Calculated properties

At the HSE06 level, ordered Sn$_{0.5}$Ge$_{0.5}$ (#164) (remark: without LO-TO splitting) shows a highest Γ-point phonon frequency of 244 cm⁻¹.
According to vdW-DF2, AgRuSc$_{2}$C (#123) (remark: without LO-TO splitting) has a highest Γ-point phonon frequency of 677 cm⁻¹.
At the MACE-MPA-0+D3(BJ) (machine-learned potential) level, ordered Cd$_{0.4}$Zn$_{0.6}$S$_{0.8}$Se$_{0.2}$ (#119) (remark: without LO-TO splitting) shows a highest Γ-point phonon frequency of 310 cm⁻¹.
According to PBEsol, rock salt zinc monoselenide (under biaxial strain of +2% in the (001) plane) (remark: without LO-TO splitting) has a highest Γ-point phonon frequency of 119 cm⁻¹. As measured, unstrained ZnSe (zincblende, F-43m) has a highest zone-centre phonon of 207 cm⁻¹ (Raman scattering).
According to PBEsol, Cd2Zn4SeS5 (P1) (+2% uniaxial strain along [001]) (remark: without LO-TO splitting) has a highest Γ-point phonon frequency of 321 cm⁻¹.
At the r2SCAN level, GaAl4P5 (I-4m2) (remark: without LO-TO splitting) shows a highest Γ-point phonon frequency of 485 cm⁻¹.
According to r2SCAN, CaC2-type barium dioxide (-1% [100] uniaxial strain) (remark: without LO-TO splitting) has a highest Γ-point phonon frequency of 910 cm⁻¹. As measured, unstrained BaO2 (I4/mmm) has a highest zone-centre phonon of 843 cm⁻¹ (powder, Raman).
At the PET-OMat-S (machine-learned potential) level, TlAcSe$_{2}$ (#166) (remark: without LO-TO splitting) shows a highest Γ-point phonon frequency of 135 cm⁻¹.
At the rVV10 level, Pt3TeS5 (Cm) (-3% uniaxial strain along [010]) (remark: without LO-TO splitting) shows a highest Γ-point phonon frequency of 331 cm⁻¹.
At the PBEsol level, ordered Hf$_{0.5}$Zr$_{0.5}$O$_{2}$ (#59) (shear strain of +0.75% between the [010] and [100] directions) (remark: without LO-TO splitting) shows a highest Γ-point phonon frequency of 657 cm⁻¹.
According to rVV10, nitrosyl fluoride (#19) (remark: without LO-TO splitting) has a highest Γ-point phonon frequency of 2000 cm⁻¹.
According to MACE-MPA-0 (machine-learned potential), Au$_{2}$MgBaSi$_{2}$ (#164) (remark: without LO-TO splitting) has a highest Γ-point phonon frequency of 227 cm⁻¹.
At the r2SCAN+D3(BJ) level, GaInS$_{2}$Se (#36) (-1.5% [010] uniaxial strain) (remark: without LO-TO splitting) shows a highest Γ-point phonon frequency of 387 cm⁻¹.
According to PBEsol, ordered Sc$_{0.5}$Al$_{0.5}$N (#166) (16 GPa) (remark: without LO-TO splitting) has a highest Γ-point phonon frequency of 732 cm⁻¹.
According to PBEsol, Gd$_{6}$TeO$_{12}$ (#148) (remark: without LO-TO splitting) has a highest Γ-point phonon frequency of 661 cm⁻¹.
According to HSE06+D3, SiBr$_{2}$Cl (#12) (0.5 GPa) (remark: without LO-TO splitting) has a highest Γ-point phonon frequency of 598 cm⁻¹.
At the LDA level, CsInSe (Cmcm) (remark: without LO-TO splitting) shows a highest Γ-point phonon frequency of 184 cm⁻¹.
According to PBEsol, Ba2Mg2SeS3 (Pmm2) (+2% uniaxial strain along [001]) (remark: without LO-TO splitting) has a highest Γ-point phonon frequency of 348 cm⁻¹.
According to AM05, AuSr$_{2}$ (#64) (remark: doubtful: it relaxed to a cell whose proportions differ from the given one's by over 8%; without LO-TO splitting) has a highest Γ-point phonon frequency of 121 cm⁻¹.
At the PET-OMAD-S (machine-learned potential) level, ordered Ga$_{0.2}$Al$_{0.8}$As$_{0.6}$Sb$_{0.4}$ (#160) (remark: without LO-TO splitting) shows a highest Γ-point phonon frequency of 354 cm⁻¹.
At the PBEsol level, IrTa$_{2}$ (#140) (remark: without LO-TO splitting) shows a highest Γ-point phonon frequency of 264 cm⁻¹.
At the PBEsol level, AlFeO3 (Amm2) (remark: not the ground state; without LO-TO splitting) shows a highest Γ-point phonon frequency of 745 cm⁻¹.
According to PBEsol, Rh$_{2}$LaSi$_{2}$N (#139) (+4.5% (100) biaxial strain, out-of-plane dimension fixed) (remark: without LO-TO splitting) has a highest Γ-point phonon frequency of 762 cm⁻¹.
According to MACE-MPA-0 (machine-learned potential), Sn6SiO8 (F-43m) (at 7.5 GPa) (remark: without LO-TO splitting) has a highest Γ-point phonon frequency of 843 cm⁻¹.